Ni₂B (dinickel boride) [I4/mcm, No. 140], point defect C(B), 1 in 8; DFT-PBEsol; density of electronic states g(E) within roughly 0.4 eV on either side of the Fermi level: 0.595 states/eV per atom
LiSrTiH₆ [F4̄3m, No. 216], substitutional vanadium on the Ti site, 1 in 4; SevenNet-l3i5 (machine-learned potential); substitution energy E_sub: 0.35 eV
RuIr [P6̄m2, No. 187]; SevenNet-0 (machine-learned potential); formation enthalpy: -0.02 eV per atom
RbF [Fm-3m], (001) surface, 13.7 Å film; HSE06@PBE; theoretical VBM–CBM gap: 6.82 eV; vs measured: bulk RbF (rock salt, Fm-3m): band gap = 10.3 eV (mostly low-temperature values)
HfSnS₂Se₂ [P2/m, No. 10], 2D form, 2 layers; PBE+D3(BJ); energy of cleavage: 0.38 J m⁻²
Ti₄GaAlC₂ [P6̄m2, No. 187], point defect Ti(Ga) (q = 0), 32-atom cell; DFT-PBE; density of electronic states g(E) within roughly 0.4 eV on either side of the Fermi level: 0.540 states/eV per atom
SrCa₃Zn₂N₄ [Amm2, No. 38]; DFT-r2SCAN (remark: doubtful: it includes the strain energy of another functional's geometry); mixing energy relative to Ca₂ZnN₂ and Sr₂ZnN₂ in the I4/mmm structure: 24.23 meV per atom
BiSbSeTe₂ [R3m, No. 160], 2D form, 1 layer; DFT (LDA); CBM depth below vacuum: 4.43 eV
(110) WMoN surface [I4₁md, No. 109], 7.5 Å film; DFT-PBEsol; density of electronic states g(E) within roughly 0.2 eV on either side of the Fermi level: 0.612 states/eV per atom
Ta₃Mn₃Sb₂ [Pmm2, No. 25]; DFT-PBE; atomic volume: 16.7 A^3/atom
MoTe₂ (molybdenum ditelluride) [P2₁/m, No. 11], point defect Se(Te) (site 3 of 4), 1 in 16; PBE+D3(BJ); substitution energy E_sub: -0.52 eV
WTe2, Mo substituting for W in a sheet, 1 in 12; DFT-HSE06; ionization energy: 5.05 eV
MnFe₂Pd₂Ni₇ [Pm, No. 6]; DFT-PBE; unit-cell edge length a: 5.175 Å; lattice parameter b: 3.618 Å; lattice parameter c: 8.154 Å; β angle of the conventional unit cell: 108.5 deg
LuFe₂ [Fd3̄m, No. 227]; DFT-PBEsol; density of electronic states g(E) within roughly 0.4 eV on either side of the Fermi level: 0.911 states/eV per atom; spin polarization near the Fermi level: -2.14 %; max. atomic spin moment ms: 1.621 μ_B; vs measured: ordered moment = 1.69 μB (polycrystal, for Fe, 4.2 K, 57Fe spin-echo NMR)
Ge4Si3C [P3m1], Mn substituting for Si (site 1 of 3), 8.33% Mn; TPSS; density of electronic states g(E) within roughly 0.4 eV on either side of the Fermi level: 0.144 states/eV per atom; spin polarization near the Fermi level: 18.35 %; cell spin magnetic moment: 3.466 μ_B; max. atomic spin moment ms: 3.226 μ_B
(112̄0) wurtzite boron nitride surface, 5.1 Å film; DFT-PBE; CBM depth below vacuum: 2.63 eV; vs measured: BN (cubic, F-43m): electron affinity = -0.3 eV
(001) Ni₃Al₄ surface [C2/m, No. 12], 18.6 Å film; DFT-PBEsol; vacuum work function: 4.80 eV
InGa3AlN5 [Cm], neutral Ga vacancy (site 1 of 3), 30-atom cell; HSE06@PBE; theoretical energy separation between the highest filled and lowest empty states: 0.718 eV; cell spin magnetic moment: 3 μ_B; max. atomic spin moment ms: 0.230 μ_B
(112̄0) AgCuAl₂O₄ surface [P6̄m2, No. 187], 5.8 Å film; DFT-PBE; CBM depth below vacuum: 3.65 eV
(010) VWSi₄ surface [Cmmm, No. 65], 15.6 Å film; r²SCAN+rVV10; vacuum work function: 4.49 eV
NaBi₃ [P6₃/mmc, No. 194]; PET-MAD-S 1.6 (machine-learned potential); atomic volume: 30.0 A^3/atom
GaAlAs₂ [P1, No. 1]; optB88-vdW; theoretical largest gap near EF: 1.104 eV; theoretical energy separation between the highest filled and lowest empty states: 1.104 eV
GaSc3B2N6 [Cm]; DFT-PBE; average distance from Sc to its 4 nearest neighbors: 2.103 Å
(001) CaGe surface [Cmcm, No. 63], 15.7 Å film; DFT (LDA); average nearest-neighbor distance: 2.776 Å; geometric slab thickness excluding atomic radii: 14.15 Å; shortest interatomic distance d_min: 2.484 Å
W2MoSi6 [Fmmm]; DFT-PBE; unit-cell edge length a: 4.562 Å; lattice parameter b: 7.868 Å; lattice parameter c: 13.68 Å; ρ: 8.548 g/cc; average nearest-neighbor distance: 2.607 Å; shortest interatomic distance d_min: 2.598 Å
In₅GaSe₄S₂ [Cm, No. 8], 2D form, 2 layers; PBE+D3(BJ); average nearest-neighbor distance: 2.550 Å; thickness between the outermost atoms: 13.73 Å; average interlayer distance d: 8.221 Å
Hf₆ZrMoN₄ [Imm2, No. 44]; SevenNet-0 (machine-learned potential); formation enthalpy: -1.14 eV per atom
4H-tin disulfide, 2D form, 3 layers; HSE06@PBE; CBM depth below vacuum: 5.10 eV; vs measured: SnS2 (P-3m1): electron affinity = 4.2 eV
InGa₃P₄ [Cm, No. 8]; DFT-PBEsol; shortest interatomic distance d_min: 2.329 Å
AlCl₃ (aluminum chloride), 2D form; HSE06@PBE; CBM depth below vacuum: 1.95 eV
SnSSe [Cm], sheet, 1 layer; PBE+rVV10L (remark: doubtful); effective mass of electrons: 0.34 m0
MgZnO2 [Pm], Ga substituting for Zn (site 1 of 3), 1 in 6; PBEsol+D3(BJ) (remark: doubtful: it includes the strain energy of another functional's geometry); substitution energy E_sub: 0.95 eV